DFT results

CdAl4Sb4Se in R3m, No. 160 / DFT (LDA) / CBM effective mass: 0.09 m0
TaTe3Se in Ama2, No. 40 / hybrid DFT (HSE06) / bulk modulus B: 43 GPa
TiMnPd6 in P4/mmm, at 10 GPa / DFT (r2SCAN) / atomic volume: 14.1 Å³ per atom
neodymium cuprate in I4/mmm, No. 139 / DFT (PBEsol) / atomic volume: 12.7 Å³ per atom; vs measured: volume 13.45 Å³/atom (20 K, diffraction)
TiZnAl in P6_3/mmc, No. 194, -2% uniaxial strain parallel to [1-100] / hybrid DFT (HSE06) (remark: doubtful) / density of states N(E) averaged over approximately EF ± 0.2 eV: 0.218 states/eV per atom
UPtSb in P6_3/mmc, No. 194 / DFT (r2SCAN) (remark: doubtful: this method may have relaxed the cell to another structure than the given one; without LO-TO splitting) / top zone-centre optical mode: 137 1/cm
SrAg2GeS2Se2 in P1, No. 1, ε_biax = -1% in the (010) plane / hybrid DFT (HSE06) / calculated energy gap: 1.20 eV
C15H7Cl2N4O2 in P2_1/c, No. 14, under 0.5 GPa pressure / DFT (LDA) / CBM effective mass: 0.96 m0